| compound | symmetry | case | theory | remark | magnetic moment [μB per atom] | lab value |
|---|---|---|---|---|---|---|
| SrGdZn2Ga2 | P-3m1 | - | LDA+U+SOC | - | 1.18 | - |
| CrTiTaC3 | Imm2 | - | AM05 | - | 0.27 | - |
| La2Mn2O3S2 | I4/mmm | on the lattice of La2Fe2O3S2 | r²SCAN+rVV10 | - | 1.11 | - |
| NaTbO2 | I41/amd | +0.5% biaxial strain in the (001) plane | PBEsol+SOC | - | 1.48 | - |
| TiAu2 | I4/mmm | +0.8% uniaxial strain along [100] | r2SCAN | - | 0.18 | - |
| Ba2SrRuS6 | R-3 | - | r2SCAN | not the ground state | 0.40 | - |
| Ti3Co2Cu | P4/mmm | - | r2SCAN | - | 0.18 | - |
| TiCuCoAl | F-43m | on the lattice of TiIrCoAl | HSE06 | - | 0.34 | - |
| MgMnPt2 | Pmmm | +2.25% uniaxial strain along [110], other dimensions held | r2SCAN | - | 0.00 | - |
| CrMo2Pt6Zn3 | Cmmm | - | r2SCAN | not the ground state | 0.28 | - |
| CeCuGe | P63/mmc | +1.6% biaxial strain in the (0001) plane, other dimensions held | PBEsol | - | 0.31 | unstrained CeCuGe (P63/mmc): saturation moment per atom 0.4 μB (powder, 4.2 K, magnetization to 35 T extrapolated to zero field) |
| MnSnS4 | P2/m | +4.5% shear strain between [010] and [001] | HSE06 | - | 0.50 | - |
| Mn2CoAl | F-43m | +1.5% shear strain between [110] and [001] | HSE06 | doubtful: the run may have ended in a false, metastable or unconverged electronic or spin state | 2.12 | unstrained Mn2CoAl (F-43m): saturation moment per atom 0.5 μB (polycrystal, 5 K, SQUID magnetometry) |
| Nb10FeCo | I4/mmm | - | HSE06 | - | 0.12 | - |
| Co3Ag2Sn | C2/m | - | PBEsol+SOC | - | 0.82 | - |
| MnRu2Sn | R-3m | on the lattice of MnRu2Ga | N12 | - | 0.00 | - |
| BaMn2Sn2 | I4/mmm | +2.25% shear strain between [100] and [001] | HSE06 | - | 0.00 | - |
| Ca2VO4 | I4/mmm | - | r²SCAN+rVV10 | - | 0.14 | - |
| CoPdNi2N | P4/mmm | - | WC | not the ground state | 0.00 | - |
| MoVTe4 | P-6m2 | -1.5% uniaxial strain along [1-100] | optB88-vdW | - | 0.16 | - |
| FrOsF6 | R-3m | - | r²SCAN+rVV10 | - | 0.38 | - |
| Mn2RuC6N6 | P-31m | - | PBEsol+SOC | not the ground state | 0.67 | - |
| FePt | P4/nmm | - | HSE06 | doubtful: it relaxed to a cell whose proportions differ from the given one's by over 8% | 1.83 | FePt (P4/mmm): saturation moment per atom 1.7 μB (magnetization) |
| MnCo3Ga2 | P2/m | - | mBEEF | - | 0.96 | - |
| Ir5RhCo4 | Amm2 | - | PBEsol | - | 0.42 | - |
| HfCrPt4 | Pmmm | on the lattice of HfMoPt4 | PBEsol | - | 0.34 | - |
| VCu2 | Cmcm | on the lattice of VAu2 | HSEsol | - | 0.00 | - |
| LiSrCuF6 | P312 | +1.5% uniaxial strain along [1-100] | PBEsol | - | 0.22 | - |
| WVTiC3 | P-6 | - | HSE06 | - | 0.42 | - |
| Gd3RbK2S6 | C2/m | - | PBEsol | - | 1.75 | - |
| Co2Ni2Ga3Hg | Fmmm | - | rev-vdW-DF2 | - | 0.19 | - |
| RuAgO4 | I-4 | - | PBEsol+SOC | - | 0.09 | - |